Calculated properties

Cu2Ga2O5 [R3m] by PBEsol+U => density of states within about 0.2 eV of the Fermi energy 0.285 states/eV per atom, spin polarization near the Fermi level -96.78 %, maximum spin magnetic moment on a single atom 0.516 Bohr magnetons
MgAl2SiO6 [R-3] by DFT (r2SCAN) => average electron effective mass 0.40 mₑ
CaMnRhP2 [I-4m2], -1% uniaxial strain along [100] by DFT (PBEsol) => lowest optical phonon frequency at Γ (imaginary shown as negative) 182.3 cm-1
TiMnRhGe [F-43m] by PET-OMat-S (machine-learned potential) => Hill shear modulus 102.7 GPa, VRH Young's modulus 261.3 GPa, C11 338.5 GPa, C12 117.2 GPa, C44 97.77 GPa, ν (Hill average) 0.272
Mg2PtPd [I4/mmm] by SCAN+rVV10 => enthalpy of formation -0.93 eV/atom
Ni2In [Fd-3m] by DFT (LDA) => density of states within about 0.2 eV of the Fermi energy 1.212 states/eV per atom
CdZn2STe2 [I-4m2], +3% uniaxial strain along [001] by MACE-MPA-0 (machine-learned potential) (remark: without LO-TO splitting) => ω_max(Γ) 237 cm-1
AuAsTe4 [C2/m], at 4.5 GPa by DFT (r2SCAN) => average volume per atom 25.4 Å³ per atom
Ba3Ti2O7 [Fmm2], -1.5% uniaxial strain along [010] by DFT (PBEsol) => elastic strain energy 1.624 meV per atom, σ_uniaxial (tensile > 0) -2.483 GPa
ZrAgZn [P-6m2] by DFT (PBEsol) => average volume per atom 17.2 Å³ per atom
K2NiF4-type Rb2ZnF4 by AM05 => lowest optical phonon frequency at Γ (imaginary shown as negative) 73.27 cm-1
Sc2ZnO4 [R3m], at 4 GPa by DFT (r2SCAN) => volume change -2.306 %
Cu3AsS4 [P-43m], -2% uniaxial strain along [110] by DFT (r2SCAN) => average volume per atom 18.0 Å³ per atom [lab value: unstrained Cu3AsS4 (Pmn21): volume = 18.46 Å³/atom (diffraction)]
WMo8 [I4/mmm], +3.6% biaxial strain in the (100) plane, other dimensions held by PET-MAD-S 1.6 (machine-learned potential) (remark: without LO-TO splitting) => ω_max(Γ) 238 cm-1
B32 LiAl, +0.75% biaxial strain in the (110) plane by BLYP => density of states within about 0.2 eV of the Fermi energy 0.178 states/eV per atom, average vF 5.216 10⁵ m/s, elastic strain energy 0.551 meV per atom, direction-averaged in-plane stress σip (positive for tension) 0.727 GPa
CdN6 [C2], +1.2% uniaxial strain along [100] by SevenNet-l3i5+D3(BJ) (machine-learned potential) => elastic strain energy 0.195 meV per atom, σ_uniaxial (tensile > 0) 0.376 GPa